compound, space group, case, functional, formation energy [eV/atom], experiment
monoclinic K3HgO, "P2_1/m, #11", -, r2SCAN, -0.77, -
tetragonal Sr3GeO5, "P4/ncc, #130", -, r2SCAN0, -2.80, -
monoclinic Bi3AsSe2, "C2/c, #15", -, PBEsol, -0.15, -
Zn3WN4, Pmn21, -, r2SCAN, -0.42, -
pyrite-type MgTe2, -, -, r2SCAN, -0.71, -
Cr4SnSe8, F-43m, -, r2SCAN, -0.74, -
Pt3GaB, R32, -, r2SCAN, -0.45, -
zinc-blende CoO, F-43m, -, r2SCAN+U+rVV10, -1.19, "CoO (cubic, Fm-3m): formation enthalpy = -239.3 kJ/mol (298 K)"
hexagonal PtTi3N2, "P6_3/mmc, #194", -, r2SCAN, -1.58, -
hexagonal Sc10As3Te3, "P-62m, #189", -, r2SCAN, -1.05, -
Sc3Co2In4, P-6, -, r2SCAN, -0.40, -
tetragonal Nb8Tc, "I4/mmm, #139", -, r2SCAN, -0.11, -
Bi3InS6, P21/m, no spin, r2SCAN+rVV10, -0.52, -
orthorhombic BaNb2O6, "Pbam, #55", -, r2SCAN, -3.12, -
tetragonal Cs2CdGeTe4, "I-42m, #121", -, r2SCAN+rVV10, -0.76, -
rhombohedral PbNb2O6, R3m, -, r2SCANh, -2.61, -
β-TaON, -, -, HSE06+D3, -2.06, -
Mn5O8, C2/m, -, r2SCAN+U, -1.98, -
tetragonal LaCoGe3, "I4mm, #107", -, r2SCAN+rVV10, -0.60, -
TiMo(PO4)3, R-3, -, r2SCAN, -2.48, -
triclinic PdTeICl, "P-1, #2", -, rev-vdW-DF2, -0.44, -
orthorhombic AgCd2BS4, "Pmn2_1, #31", -, r2SCAN, -0.57, -
CaPt6P2, Pa-3, -, r2SCAN, -0.74, -
tetragonal ordered Cu3Ta0.5Nb0.5Te4, "P-4m2, #115", -, r2SCAN, -0.34, -
hexagonal Er2Rh12Ge7, "P-6, #174", -, r2SCAN, -0.75, -
MnSn2O6, P42/mnm, -, r2SCAN, -1.87, -
monoclinic In2Se3, "Cc, #9", -, r2SCAN+rVV10, -0.67, In2Se3 (SOL-A): formation enthalpy = -78 kcal/mol (298 K)
cubic La4Sb3, "I-43d, #220", -, r2SCAN+rVV10, -1.34, "formation enthalpy = -1.232 eV/atom (300 K, direct-reaction isoperibol calorimetry)"
triclinic ordered Hf0.875Zr0.125O2, "P-1, #2", -, r2SCAN, -3.79, -
Sc7Ir2Te2, Imm2, -, r2SCAN, -0.98, -
Sc2ZnGa5, Pbam, -, r2SCAN, -0.52, -
Li5NCl2, R-3m, -, optB86b-vdW, -1.25, -